compound  space group  lab value  functional  volume [Å³ per atom]
pyrite-type magnesium ditelluride  -  volume 28.89 Å³/atom (diffraction)  r²SCAN  29.6
Sr2Cd6In  Cmcm  -  r²SCAN  25.8
orthorhombic Zn2SrO3  Cmc21, no. 36  -  r2SCAN0  14.0
triclinic barium hexatitanate (BaTi6O13)  P-1, no. 2  volume 11.44 Å³/atom (diffraction)  r2SCANh  11.4
In2Te2S  Cc  -  r²SCAN  34.3
hexagonal PbRbIO6  P6322, no. 182  -  r2SCANh  17.8
hexagonal molybdenum phosphide (MoP)  P-6m2, no. 187  volume 14.35 Å³/atom (diffraction)  r²SCAN  14.5
cubic In3ZnSc4  Im-3m, no. 229  -  r²SCAN  21.4
tetragonal cesium perbromate (CsBrO4)  I41/amd, no. 141  volume 20.42 Å³/atom (diffraction)  r²SCAN  20.2
monoclinic ordered BeSnSb0.5P1.5  C2, no. 5  -  r2SCAN+rVV10  21.6
beta-white phosphorus  -  volume 26.47 Å³/atom (158 K, diffraction)  r2SCAN+rVV10  26.1
tetragonal Ni2SrAs2  I4/mmm, no. 139  -  r²SCAN  18.1